| formula | space group | case | method | remark | result | experiment |
|---|---|---|---|---|---|---|
| NbP | P63/mmc | O_{P}, dopant: O, 5.56% | GGA-PBE | - | density of states within about 0.4 eV of the Fermi level 0.406 states/eV per atom | - |
| AlFe2V | Fm-3m | - | PET-OMat-S (machine-learned potential) | - | formation energy -0.43 eV/atom | - |
| AlNaSi | P4/nmm | neutral O_{i}, supercell of 24 atoms | r²SCAN | - | largest shift of a host atom 0.323 Å | - |
| Ni3Sn | P63/mmc | - | SevenNet-0 (machine-learned potential) | - | formation energy -0.20 eV/atom | formation enthalpy = -93.8 kJ/mol, or -0.243 eV per atom |
| Ge3N8Si3 | Pm | - | GGA-PBEsol | - | formation energy -0.67 eV/atom | - |
| Li2F | P-3m1 | (11-20) surface, 4.3 Å film | GGA-PBEsol | - | work function 1.95 eV | - |
| ORb | Immm | - | GGA-PBEsol | - | volume 21.7 Å³/atom | - |
| CdHgTe2 | P3m1 | - | PW91 | - | theoretical band gap 0.00 eV | - |
| S3SeW2 | Pmn21 | neutral V_{W} (next to 3 S and 3 Se), supercell of 24 atoms | PBE+D3(BJ) | - | mean outward shift of the defect site's first shell of neighbours -0.016 Å; largest shift of a host atom 0.455 Å | - |
| SSe3TaW | P3m1 | neutral V_{Ta}, supercell of 24 atoms | PBE+D3(BJ) | - | density of states within about 0.4 eV of the Fermi level 0.298 states/eV per atom | - |
| Pb3Se2Te | Immm | - | GGA-PBEsol | doubtful: it includes the strain energy of another functional's geometry | formation energy -0.45 eV/atom | - |
| CrO3 | Ama2 | Cl_{O} (site 3 of 3), 1-in-24 replacement | r²SCAN | doubtful: it includes the strain energy of another functional's geometry | substitution energy 1.61 eV | - |
| InGaAl2O6 | Cm | - | LAK | doubtful: it includes the strain energy of another functional's geometry | formation energy -2.66 eV/atom | - |
| Sn3GeO4 | - | sheet | r²SCAN | doubtful: it relaxed to a cell whose proportions differ from the given one's by over 8% | ionization energy 5.58 eV | - |
| (100) BiSr2 surface | I4/mmm | 5.0 Å slab | PET-OMat-S (machine-learned potential) | - | surface energy 0.29 J/m2 | - |
| CGa2S | P3m1 | at a (0001) biaxial strain of +2%, indices referred to the ordered structure's axes | GGA-PBE | - | lattice constant a 3.607 Å; lattice constant c 6.189 Å | - |
| CHf2N | P4/mmm | - | LDA | - | density of states within about 0.2 eV of the Fermi level 0.221 states/eV per atom; mean Fermi velocity 8.878 10⁵ m/s | - |
| CoHfSi | F-43m | Zr_{Hf}, 1-in-8 replacement | GGA-PBEsol | - | substitution energy -0.03 eV | - |
| Si2N2O | Cmc21 | Sb substituting for Si, 1 in 12 | WC | doubtful: it includes the strain energy of another functional's geometry | substitution energy 6.53 eV | - |
| AsIn3P2 | C222 | neutral V_{P} (site 1 of 3), supercell of 24 atoms | HSEsol | doubtful | net spin moment of the cell 0.500 μB; largest spin moment on one atom 0.056 μB | - |
| LiGaO2 | I41/amd | (001) surface, 10.7 Å film | r²SCAN | - | electron affinity 3.67 eV | - |
| (110) Al2CoRu surface | P4/mmm | 6.2 Å slab | LDA (VWN) | - | density of states within about 0.2 eV of the Fermi level 1.134 states/eV per atom | - |
| L12 FePd3 | Pm-3m | (111) surface, 4.5 Å film | LDA (VWN) | doubtful: it includes the strain energy of another functional's geometry | surface energy 1.92 J/m2 | - |
| anatase (O2Ti) | - | (110) surface plane, 4.0 Å slab | GGA-PBEsol | - | theoretical band gap 1.86 eV | bulk O2Ti (anatase, I41/amd): band gap = 3.2 eV (bulk value) |